First-principles data

crystal & symmetry & method & bulk modulus [GPa] & expt. \\
\hline
Cs2AgSbSe4 & P-1, no. 2 & r2SCAN+rVV10 & 17 & - \\
AlO(OH) & Pmn21 & DFT-r2SCAN & 172 & bulk modulus 152 GPa (powder, static compression) \\